First-principles data

Q: What does PBEsol give for tin dioxide (SnO2) in #137 (remark: doubtful; without LO-TO splitting)?
A: The highest phonon wavenumber at q = 0 (without LO–TO splitting) is 703 cm-1.
When SnO2 (P42/mnm) is measured, the highest zone-centre phonon is 781 cm⁻¹ (Raman).